Simulation summary

- ZrTa₂N in P4/nmm: HSE06 hybrid DFT lowest zone-center optical phonon frequency (negative if imaginary) 76.88 cm^-1
- Ba2AuAs in Fm-3m: HISS+SOC lowest zone-center optical phonon frequency (negative if imaginary) 56.43 cm^-1
- GaAl2N3 in P3m1, -1% biaxial strain in the (0001) plane: r2SCAN meta-GGA lowest zone-center optical phonon frequency (negative if imaginary) 149.5 cm^-1, isotropic average of the lattice thermal conductivity tensor at 300 K 154.2 W/m-K, κ_ph(300 K) perpendicular to the c axis 186.0 W/m-K, κ_L along the c axis at 300 K 90.73 W/m-K, average κ_L at 300 K (isotopically pure) 163.8 W/m-K
- HfSiO₄ in P4/nbm: DFT (PBEsol) lowest zone-center optical phonon frequency (negative if imaginary) 124.9 cm^-1
- Pb₄MgS₅ in R3̄m, at 0.5 GPa: DFT (PBEsol) lowest zone-center optical phonon frequency (negative if imaginary) 35.68 cm^-1
- tetragonal GeO₂, +2% uniaxial strain along [110], other dimensions held: r2SCAN+D3(BJ) lowest zone-center optical phonon frequency (negative if imaginary) 171.1 cm^-1, mean electronic dielectric constant ε_∞ 4.044, polarization-averaged long-wavelength refractive index 2.011; vs expt.: unstrained GeO2 (P42/mnm): electronic permittivity 4.1 (in the basal plane); unstrained GeO2 (tetragonal, rutile, P42/mnm): refractive index 2.05
- Ca₂AgPt₃ in R3̄m: PET-OMat-S (machine-learned potential) lowest zone-center optical phonon frequency (negative if imaginary) 61.01 cm^-1
- MgSc₂C in R3̄m: MACE-MPA-0 (machine-learned potential) lowest zone-center optical phonon frequency (negative if imaginary) 94.68 cm^-1
- InGa₅As₆ in P31m, +3% uniaxial strain along [11-20]: MACE-MPA-0 (machine-learned potential) lowest zone-center optical phonon frequency (negative if imaginary) 54.88 cm^-1
- MnGa₂Al₆ in P6̄2m: DFT (PBEsol) lowest zone-center optical phonon frequency (negative if imaginary) 87.40 cm^-1
- CsAlSe3 in Cc, +0.8% biaxial strain in the (001) plane: HSE06 hybrid DFT lowest zone-center optical phonon frequency (negative if imaginary) 20.54 cm^-1
- Fe2Co in P-3m1, +3% biaxial strain in the (0001) plane: r2SCAN meta-GGA lowest zone-center optical phonon frequency (negative if imaginary) 195.2 cm^-1
- MgZrTiO₅ in Cmc2₁, at 2 GPa: r2SCAN meta-GGA lowest zone-center optical phonon frequency (negative if imaginary) 99.33 cm^-1, mean electronic dielectric constant ε_∞ 4.157, polarization-averaged long-wavelength refractive index 2.039
- ZnCN₂ in I4̄2d, at 4 GPa: HSE06 hybrid DFT lowest zone-center optical phonon frequency (negative if imaginary) 52.73 cm^-1
- Li2TaBiO6 in R3: DFT-LDA lowest zone-center optical phonon frequency (negative if imaginary) 153.7 cm^-1
- Ti₂Bi in I4/mmm: PET-OMat-S (machine-learned potential) lowest zone-center optical phonon frequency (negative if imaginary) 65.32 cm^-1